Crystal	Space group	Method	Result	measured
Hf1 O4 Ti1	P21212	r²SCAN	electronic permittivity 5.52; lowest optical vibration at Γ 102 cm⁻¹; highest vibration at Γ, with the longitudinal shift 800 cm⁻¹	-
A-La2O3	-	HSE	electronic permittivity 4.16; lowest optical vibration at Γ 103 cm⁻¹; highest vibration at Γ, with the longitudinal shift 570 cm⁻¹	electronic permittivity 4 (from refractive index squared)
Hf3SnO8	P-1	r²SCAN	electronic permittivity 4.49; lowest optical vibration at Γ 81 cm⁻¹; highest vibration at Γ, with the longitudinal shift 791 cm⁻¹	-
Mg4Nb2O9	P-3c1	r²SCAN	electronic permittivity 3.80; lowest optical vibration at Γ 87 cm⁻¹; highest vibration at Γ, with the longitudinal shift 809 cm⁻¹; mean frequency of the polar vibrations 311 cm⁻¹	-
gamma-TeO2	P212121	HSE	electronic permittivity 4.09; lowest optical vibration at Γ 53 cm⁻¹; highest vibration at Γ, with the longitudinal shift 849 cm⁻¹	TeO2 (alpha, tetragonal paratellurite, P41212): electronic permittivity 5.38 (single crystal, along c, 300 K, FT-IR reflectance)
Ag1 Bi1 O8 W2	C2/m	HSE	electronic permittivity 4.61; lowest optical vibration at Γ -5 cm⁻¹; highest vibration at Γ, with the longitudinal shift 956 cm⁻¹	-
La1 O4 Y1	Cm	r²SCAN	electronic permittivity 4.04; lowest optical vibration at Γ 118 cm⁻¹; highest vibration at Γ, with the longitudinal shift 842 cm⁻¹; mean frequency of the polar vibrations 251 cm⁻¹	-
Hg2 Mg1 S1 Se2	Cmc21	r²SCAN	electronic permittivity 7.25	-
monoclinic wolframite ScNbO4	-	HSE	electronic permittivity 4.57; lowest optical vibration at Γ 141 cm⁻¹; highest vibration at Γ, with the longitudinal shift 868 cm⁻¹	-
double perovskite LiBa2ReO6	Fm-3m	r²SCAN	electronic permittivity 4.31; lowest optical vibration at Γ 114 cm⁻¹; highest vibration at Γ, with the longitudinal shift 810 cm⁻¹	-
Al4 Ba6 O15 Sc2	P2/c	r²SCAN	electronic permittivity 3.63; lowest optical vibration at Γ 41 cm⁻¹; highest vibration at Γ, with the longitudinal shift 907 cm⁻¹	-
K1 La1 O3 Pd1	C2/m	r²SCAN	electronic permittivity 5.15; lowest optical vibration at Γ 87 cm⁻¹; highest vibration at Γ, with the longitudinal shift 689 cm⁻¹	-
Mo2 O6 Sc1	P21/c	HSE	electronic permittivity 7.69; lowest optical vibration at Γ 133 cm⁻¹; highest vibration at Γ, with the longitudinal shift 822 cm⁻¹	-
Ca2 O4 Zr1	Pbam	HSE	electronic permittivity 3.61; lowest optical vibration at Γ 103 cm⁻¹; highest vibration at Γ, with the longitudinal shift 665 cm⁻¹	-
melilite-type Ca2BeSi2O7	-	r²SCAN	electronic permittivity 2.85; lowest optical vibration at Γ 93 cm⁻¹; highest vibration at Γ, with the longitudinal shift 1107 cm⁻¹	-
CaLaGa3O7	Cmm2	r²SCAN	electronic permittivity 3.46; lowest optical vibration at Γ -26 cm⁻¹; highest vibration at Γ, with the longitudinal shift 807 cm⁻¹	-
K2V3O8	P4bm	HSE06, on the structure from r2SCAN	electronic permittivity 3.17	-
Hf3 O13 Pb4 Te1	R3m	r²SCAN	electronic permittivity 5.17; lowest optical vibration at Γ -48 cm⁻¹; highest vibration at Γ, with the longitudinal shift 806 cm⁻¹	-
scheelite-type BaWO4	I41/a	HSE	electronic permittivity 3.13; lowest optical vibration at Γ 65 cm⁻¹; highest vibration at Γ, with the longitudinal shift 960 cm⁻¹	-
ZrTiO4	P21212	r²SCAN	electronic permittivity 5.65; lowest optical vibration at Γ 103 cm⁻¹; highest vibration at Γ, with the longitudinal shift 806 cm⁻¹	-
weberite-type Ca2Sb2O7	-	HSE	electronic permittivity 3.48; lowest optical vibration at Γ 77 cm⁻¹; highest vibration at Γ, with the longitudinal shift 857 cm⁻¹	-
pyrite-type MgO2	-	r²SCAN	electronic permittivity 2.85; lowest optical vibration at Γ 227 cm⁻¹; highest vibration at Γ, with the longitudinal shift 909 cm⁻¹	-
O8 Ti1 W2	P-3m1	r²SCAN	electronic permittivity 4.27	-
B3 Bi1 Cd4 O10	Cm	r²SCAN	electronic permittivity 4.00; lowest optical vibration at Γ -47 cm⁻¹; highest vibration at Γ, with the longitudinal shift 1346 cm⁻¹	-